First-principles data

In experiments on BN (P63/mmc) at ambient pressure, the volume is 9.04 Å³/atom (diffraction). Within rev-vdW-DF2, h-BN (space group P63/mmc) (at 2 GPa) is found to have an atomic volume of 8.5 Å3/atom.